Calculated properties

## titanium dioxide(B)
GGA-PBE results
atomic volume: 12.2 Å3/atom
expt.: TiO2 (P42/mnm): volume 10.41 Å³/atom (diffraction)